First-principles data

* infinite-layer SrCuO2 (space group P4/mmm): r2SCAN-L volume 13.3 Å³/atom
* ordered Mg0.2Cd0.4Zn0.4S (space group No. 44), -0.5% equibiaxial strain in (001): hybrid DFT (HSE06) volume 22.5 Å³/atom
* NiIn2S4 (nickel indium sulfide) (space group No. 12): rVV10 volume 23.0 Å³/atom
* Mn1 S2 Sc2 Se2 (space group No. 1): DFT (PBEsol) volume 25.5 Å³/atom
* Sn4Se5 (space group I4/m): DFT (PBEsol) volume 26.7 Å³/atom
* Sc-Ir-Ga compound ScIr2Ga4 (space group No. 166): HSE12s volume 16.0 Å³/atom
* ordered ScAl0.5Ga0.5WO6 (space group No. 147): DFT (PBEsol) volume 10.6 Å³/atom
* C1 Ge2 Si2 (space group No. 160), +1.2% equibiaxial strain in (0001): GFN1-xTB (tight binding) volume 18.4 Å³/atom
* Y2HfP3 (space group P-3m1): hybrid DFT (HSE06) volume 20.8 Å³/atom
* CdNbNi2 (space group P4/mmm): vdW-DF-C09 volume 14.3 Å³/atom
* Ge2 La1 Ru2 Si4 Y1 (space group No. 38): HISS volume 17.7 Å³/atom
* Ni3Sn-type Ti3In: mBEEF volume 17.7 Å³/atom
* ordered Rb0.5Na0.5ZnAs (space group No. 164): PBEsol+D3 volume 23.5 Å³/atom
* La3LuCu4O4 (space group I4mm): DFT (r2SCAN) volume 18.9 Å³/atom
* As1 Te2 Y3 (space group No. 164), +0.75% equibiaxial strain in (0001): DFT (PBEsol) volume 26.8 Å³/atom
* Mn2VO4 (manganese vanadium oxide) (space group No. 12): DFT (PBEsol) (remark: not the ground state) volume 11.8 Å³/atom
* La-Nb-Ru compound LaNb2Ru3 (space group No. 123), +0.8% equibiaxial strain in (100): DFT (PBEsol) volume 17.7 Å³/atom
* W-Fe compound WFe4 (space group No. 69): EAM (force field) volume 12.4 Å³/atom
* Ba2AuP (barium gold phosphide) (space group No. 160): MACE-MPA-0 (machine-learned potential) volume 37.1 Å³/atom
* YInS2 (yttrium indium sulfide) (space group No. 166): SOGGA volume 24.1 Å³/atom
* ordered Sn0.5Ge0.5 (space group No. 12), under 8 GPa: DFT-LDA volume 24.3 Å³/atom
* V2Pd (space group P4/nmm): hybrid DFT (HSE06) volume 13.7 Å³/atom
* Mo-Co compound MoCo2 (space group No. 63): r2SCAN+rVV10+SOC volume 11.7 Å³/atom
* CdCo2P2 (cadmium cobalt phosphide) (space group No. 139): r2SCAN+rVV10 volume 13.1 Å³/atom
* L21 Co2FeAl, -2.4% strain applied along the [001] axis: SevenNet-l3i5 (machine-learned potential) volume 11.6 Å³/atom
* Ca1 Se1 Te1 Y1 (space group No. 8): hybrid DFT (HSE06) volume 27.4 Å³/atom
* Ca-Ru-Al compound CaRu2Al3 (space group No. 123): hybrid DFT (HSE06) volume 16.3 Å³/atom
* BiCuSeO (space group P4/nmm), at 12 GPa: LDA+SOC volume 14.9 Å³/atom
* La-Ag-Cu-Ga compound LaAgCuGa3 (space group No. 187): PET-MAD-S 1.6 (machine-learned potential) volume 18.5 Å³/atom
* B1 cadmium selenide, under 1 GPa: DFT (PBEsol) volume 22.1 Å³/atom; vs measured: CdSe (P63mc) at ambient pressure: volume = 28.05 Å³/atom (diffraction)
* Cd4SnTe5 (cadmium tin telluride) (space group No. 160): DFT (PBEsol) volume 36.0 Å³/atom
* C5 Si3 Ti1 W1 (space group No. 156): PET-OMat-S (machine-learned potential) volume 11.6 Å³/atom